Simulation summary

PET-OMat-S (machine-learned potential) predicts that Pb3SnSe3Te (R3m, No. 160) ((0001) in-plane biaxial strain of -3%) (remark: doubtful: the cell's symmetry or starting geometry may have kept it from a lower structure) has an average volume per atom of 29.9 Å^3/atom.

GGA-PBEsol predicts that ZnWO4 (P2/c) (-2% uniaxial strain along [010]) (remark: without LO-TO splitting) has a highest optical phonon frequency at Γ of 884 1/cm. In experiments on unstrained ZnWO4 (P2/c), the highest zone-centre phonon is 906.9 cm⁻¹ (Raman scattering).

LDA predicts that Ba3Mg2As4 (C2/m) (at 4.5 GPa) has a calculated band gap of 0.00 eV.

GGA-PBEsol predicts that LiYAuGa (F-43m, No. 216) has a B0 of 88 GPa.